First-principles data

Compound & Symmetry & System & Method & Volume [Å³/atom] & measured \\
\hline
Ga4BP5 & R3m & at 6 GPa & r²SCAN & 17.5 & - \\
HfRuGe & P-6m2 & - & GGA-PBEsol & 16.2 & - \\
FeO$_2$Br & C2/m & - & GGA-PBEsol & 12.8 & - \\
RhGa intermetallic & P2$_1$3 & -2% (001) biaxial strain & GGA-PBEsol & 13.6 & unstrained RhGa (Pm-3m): volume 13.55 Å³/atom (diffraction) \\